First-principles data

- ordered Sc0.5Ga0.5N (R-3m, No. 166): PET-MAD-S 1.6 (machine-learned potential) bulk modulus 228 GPa
- MnFe3 (Pm-3m): MEAM (force field) bulk modulus 164 GPa
- CuAl3 (C2/m, No. 12): PET-OMat-S (machine-learned potential) bulk modulus 95 GPa
- ordered LiCl0.75Br0.25 (C2/m, No. 12): MACE-MPA-0 (machine-learned potential) bulk modulus 34 GPa
- Ta2VO6 (Cmmm, No. 65): PET-OMat-S (machine-learned potential) bulk modulus 183 GPa
- MgGa2O4 (R3m, No. 160): DFT-r2SCAN bulk modulus 187 GPa; vs expt.: MgGa2O4 (spinel, Fd-3m): bulk modulus 192 GPa (single crystal, 298 K, derived from measured elastic stiffnesses)
- Li8GeO6 (R-3, No. 148): rigid-ion Morse (force field) bulk modulus 143 GPa
- MnCo3 (Pmmm, No. 47): MEAM (force field) bulk modulus 187 GPa
- MgHgSeTe (Pmm2, No. 25): DFT-PBE bulk modulus 38 GPa
- TiMoN2 (P-3m1, No. 164): PET-OMAD-S (machine-learned potential) bulk modulus 305 GPa
- Li (Im-3m): PBEsol+D3(BJ) bulk modulus 16 GPa; vs expt.: bulk modulus 12.1 GPa
- Nb2SnC MAX phase (P63/mmc): DFT-r2SCAN bulk modulus 171 GPa; vs expt.: bulk modulus 180 GPa (MAX phase)
- MgGeO3 (Cm, No. 8): MACE-MPA-0 (machine-learned potential) bulk modulus 108 GPa; vs expt.: MgGeO3 (ilmenite, R-3): bulk modulus 195 GPa
- TiFePd3Ni3 (P-4m2): SevenNet-l3i5 (machine-learned potential) bulk modulus 180 GPa
- CdZnSSe (P3m1, No. 156): DFT-r2SCAN bulk modulus 63 GPa
- α-Cr: DFT-PBEsol bulk modulus 285 GPa; vs expt.: bulk modulus 160.3 GPa (293 K)